formula; space group; system; experiment; method; bulk modulus [GPa]
wurtzite cadmium oxide; P6₃mc, hexagonal; Cmc2₁ starting structure; CdO (Fm-3m): bulk modulus 147 GPa (powder, high-pressure X-ray diffraction); SevenNet-l3i5 (machine-learned potential); 99
rhombohedral zirconium disulfide (ZrS₂); R-3m, rhombohedral; -; ZrS2 (P-3m1): bulk modulus 32.7 GPa (powder, synchrotron XRD without pressure medium); r2SCAN+rVV10; 37
monoclinic Ca₂LaYMg₄Si₄; C2/m, monoclinic; -; -; MACE-MPA-0 (machine-learned potential); 49
rhombohedral Li₂TaBiO₆; R3, rhombohedral; -; -; DFT (PBEsol); 119